{"compound": "Ce3Si2", "space_group": "P4/mbm", "method": "DFT-r2SCAN", "volume [Å³/atom]": 26}
{"compound": "MnFeGe", "space_group": "P-3m1", "method": "DFT-r2SCAN", "volume [Å³/atom]": 13}
{"compound": "α-Sb₂Te₃", "expt.": "volume = 31.24 Å³/atom (diffraction)", "method": "rev-vdW-DF2", "volume [Å³/atom]": 33}
{"compound": "TiNi", "space_group": "I4/mmm", "expt.": "TiNi (P21/m): volume = 13.69 Å³/atom (diffraction)", "method": "DFT-r2SCAN", "volume [Å³/atom]": 13}
{"compound": "Sc₃VO₆", "space_group": "R3̄, #148", "method": "r²SCAN+U+rVV10", "volume [Å³/atom]": 11}
{"compound": "ErPdSn", "space_group": "P6̄2m, #189", "method": "DFT-r2SCAN", "volume [Å³/atom]": 21}
{"compound": "BaFeO₃", "space_group": "Pm3̄m, #221", "expt.": "BaFeO3 (R3m): volume = 13.08 Å³/atom (293 K, diffraction)", "method": "DFT-PBEsol", "volume [Å³/atom]": 12}
{"compound": "LiLa2SbO6", "space_group": "P21/c", "expt.": "volume = 12.81 Å³/atom (diffraction)", "method": "DFT-r2SCAN", "volume [Å³/atom]": 13}
{"compound": "Rh₂As", "space_group": "Fm3̄m, #225", "method": "DFT-r2SCAN", "volume [Å³/atom]": 15}
{"compound": "RhO2", "space_group": "P42/mnm", "method": "DFT-r2SCAN", "volume [Å³/atom]": 10}
{"compound": "ThNi", "space_group": "Cmcm", "expt.": "ThNi (Pnma): volume = 21.61 Å³/atom (diffraction)", "method": "DFT-r2SCAN", "volume [Å³/atom]": 22}
{"compound": "SeO₃", "space_group": "Ama2, #40", "expt.": "SeO3 (P-421c): volume = 15.32 Å³/atom (diffraction)", "method": "r²SCAN+rVV10", "volume [Å³/atom]": 14}